Calculated properties

In experiments on CrFeCoGe (F-43m), the saturation moment per atom is 0.7625 μB (polycrystal, 1.8 K, VSM). DFT (r2SCAN) gives quaternary Heusler CrFeCoGe a net spin moment of 0.75 Bohr magnetons per atom.
DFT-PBEsol predicts that cubic WMn2Ga (No. 225) has a net spin moment of 0.23 Bohr magnetons per atom.
DFT (r2SCAN) predicts that NiF3 (R-3) has a net spin moment of 0.25 Bohr magnetons per atom.
DFT (r2SCAN) gives a (010)-oriented orthorhombic Zr2VN3 surface (No. 71) (8.9-Å-thick slab) a net spin moment of 0.28 Bohr magnetons per atom.
DFT-PBEsol gives tetragonal Mn2FePdNi2 (No. 99) a net spin moment of 1.96 Bohr magnetons per atom.
DFT-PBEsol predicts that a (100)-oriented tetragonal Rh2CoSb surface (No. 139) (3.9-Å-thick slab) has a net spin moment of 0.57 Bohr magnetons per atom.
DFT-PBEsol predicts that orthorhombic NbAl2Co (No. 69) has a net spin moment of 0.18 Bohr magnetons per atom.
DFT-PBEsol predicts that a (100) film of YFe4Ge2 (about 7 Å thick) has a net spin moment of 0.65 Bohr magnetons per atom.
DFT-PBEsol gives a (101) film of Sc5Cu4Al (about 13 Å thick ({510} on the underlying cubic axes), with Pd for the outermost Cu) a net spin moment of 0.02 Bohr magnetons per atom.
HSE03 predicts that the (100) surface of URh2Ge2 (P4/nmm) (4.1 Å film) (remark: not the ground state) has a net spin moment of 0.44 Bohr magnetons per atom.
hybrid DFT (HSE06) gives a (100)-oriented tetragonal Ba2SrFeO6 surface (No. 87) (11.8-Å-thick slab) a net spin moment of 0.40 Bohr magnetons per atom.
DFT (LDA) predicts that orthorhombic Fe2CoNi5 (No. 65) has a net spin moment of 1.26 Bohr magnetons per atom.
hybrid DFT (HSE06) gives a (11-20)-oriented rhombohedral NaDySe2 surface (No. 166) (4.1-Å-thick slab) a net spin moment of 1.25 Bohr magnetons per atom.
Experiment gives CrFe2Al (Fm-3m) a saturation moment per atom of 0.3952 μB (2 K, SQUID). DFT-PBEsol predicts that tetragonal CrFe2Al (No. 123) has a net spin moment of 0.00 Bohr magnetons per atom.
DFT (r2SCAN) predicts that Fe2Ge (P-62m) has a net spin moment of 1.48 Bohr magnetons per atom.
mBEEF predicts that monoclinic MnAlTe4 (No. 10) has a net spin moment of 0.45 Bohr magnetons per atom.
DFT (LDA) predicts that W4ReS9Te (Cm) has a net spin moment of 0.00 Bohr magnetons per atom.
DFT (r2SCAN) predicts that a (11-20)-oriented hexagonal ordered MnAs0.5Sb0.5 surface (No. 187) (7.5-Å-thick slab) has a net spin moment of 1.93 Bohr magnetons per atom.
DFT (LDA) predicts that Cu2PdCo4Ni (P4/mmm) has a net spin moment of 0.91 Bohr magnetons per atom.
DFT-PBEsol gives orthorhombic Ta3MnIr4 (No. 65) a net spin moment of 0.13 Bohr magnetons per atom.
WC predicts that the (110) surface of MnRhPtAl (F-43m) (8.6 Å film) has a net spin moment of 1.07 Bohr magnetons per atom.
DFT (r2SCAN) gives a (100)-oriented tetragonal CrRh3 surface (No. 139) (3.7-Å-thick slab) (remark: doubtful) a net spin moment of 0.17 Bohr magnetons per atom.
hybrid DFT (HSE06) gives a (001)-oriented orthorhombic NiSbO2 surface (No. 20) (9.8-Å-thick slab) a net spin moment of 0.25 Bohr magnetons per atom.
hybrid DFT (HSE06) gives orthorhombic La3RhO7 (No. 63) a net spin moment of 0.18 Bohr magnetons per atom.
DFT (r2SCAN) gives a (001)-oriented monoclinic CrP4 surface (No. 15) (10.6-Å-thick slab) (remark: doubtful) a net spin moment of 0.20 Bohr magnetons per atom.
DFT-PBEsol predicts that a (100)-oriented tetragonal ZrMnGe surface (No. 139) (11.3-Å-thick slab) has a net spin moment of 0.62 Bohr magnetons per atom.
DFT-PBEsol predicts that the (110) surface of RhCoZnAl (F-43m) (8.2 Å film) has a net spin moment of 0.16 Bohr magnetons per atom.
MS-PBEl gives orthorhombic Ti3Ir2CoIn2Al (No. 38) a net spin moment of 0.04 Bohr magnetons per atom.
hybrid DFT (HSE06) gives a (110) thin film of Mn4FePtNi4 (thickness t ≈ 9 Å (ordered-cell indices)) a net spin moment of 2.39 Bohr magnetons per atom.
hybrid DFT (HSE06) gives a (010)-oriented CuMoO4-III surface (No. 2) (9.7-Å-thick slab) (remark: not the ground state; doubtful: two programs disagree under PBEsol) a net spin moment of 0.17 Bohr magnetons per atom.
hybrid DFT (HSE06) predicts that a (100)-oriented tetragonal Cs4RhO4 surface (No. 87) (8.6-Å-thick slab) (remark: not the ground state) has a net spin moment of 0.33 Bohr magnetons per atom.
DFT (r2SCAN) predicts that a (110)-oriented tetragonal MnRh5In4 surface (No. 123) (4.5-Å-thick slab) has a net spin moment of 0.50 Bohr magnetons per atom.